Computed values

| compound | space group | case | method | remark | calculated energy gap [eV] | experiment |
|---|---|---|---|---|---|---|
| trigonal HfSnS4 | P3m1 | - | GW (G0W0@PBE) | - | 2.01 | - |
| 2H-WSe2 | - | -3.6% strain applied along the [0001] axis | DFT-LDA | - | 0.64 | WSe2 (P63/mmc): band gap 1.2 eV (n-type) |
| tetragonal Hf4WN5 | I4/mmm | - | DFT (PBEsol) | - | 0.00 | - |
| hexagonal ZnAl2PbO6 | P-6m2 | - | HSEsol | - | 0.00 | - |
| orthorhombic In4Se3 | Pnnm | biaxially strained by +3.6% in the (001) plane | LDA (VWN) | doubtful: the gap is so narrow that the bands may be crossed or inverted | 0.10 | unstrained In4Se3 (Pnnm): band gap 0.65 eV (approximate) |
| trigonal W2SeTe3 | P3m1 | - | LDA (VWN) | - | 0.59 | - |
| Ba3HfSn2O9 | Cmmm | - | DFT (r2SCAN) | - | 2.88 | - |
| tetragonal RuWO5 | I4mm | at 1.5 GPa | rSCAN | - | 0.00 | - |
| monoclinic HfTiZr2S8 | C2/m | - | RPBE | - | 0.22 | - |
| cubic CdHg3Se4 | P-43m | biaxially strained by -0.5% in the (001) plane | AM05 | - | 0.00 | - |
| cubic perovskite CaSnO3 | Pm-3m | - | hybrid DFT (HSE06) | - | 3.13 | CaSnO3 (orthorhombic perovskite): band gap 4.4 eV |
| tetragonal CrCuTe2 | P4/mmm | - | DFT (PBE) | - | 0.00 | - |
| NiI2 | C2/m | - | DFT (PBE) | doubtful: the k-points may have missed a band edge, or a crossing of bands | 0.23 | band gap 1.6 eV (single crystal, 2 K, optical absorption edge) |
| hexagonal WS2 | P6_3/mmc | +2% strain applied along the [11-20] axis | LDA (VWN) | - | 0.80 | unstrained WS2 (P63/mmc): band gap 1.4 eV (indirect, bulk) |
| tetragonal Hf2ZrTi2N5 | I4/mmm | biaxially strained by -0.75% in the (001) plane | DFT (PBEsol) | - | 0.00 | - |
| In3Te4 | Fd-3m | - | DFT (PBEsol) | - | 0.00 | - |
| Sn2Ge2Se3Te | P4/mmm | - | B3LYP | - | 0.00 | - |
| tetragonal YSc2InN4 | I-4m2 | - | HSEsol | - | 1.73 | - |
| rhombohedral Mn3RuGe4 | R3 | at 4 GPa | optB86b-vdW | - | 0.00 | - |
| tetragonal AuInSe2 | I4/mcm | - | SCAN | - | 0.00 | - |
| orthorhombic NaLaTi2O6 | Pmm2 | at 2.5 GPa | DFT (PBE) | - | 2.10 | - |
| tetragonal Ca2ZrSnO6 | I4/m | - | DFT (r2SCAN) | - | 4.86 | - |
| rhombohedral Si5C3Ge2 | R3m | shear strain of +2.25% between the [0001] and [1-100] directions | DFT (PBEsol) | - | 0.00 | - |
| In3PSb2 | P3m1 | on the lattice of In3AsSb2 | DFT (r2SCAN) | - | 0.00 | - |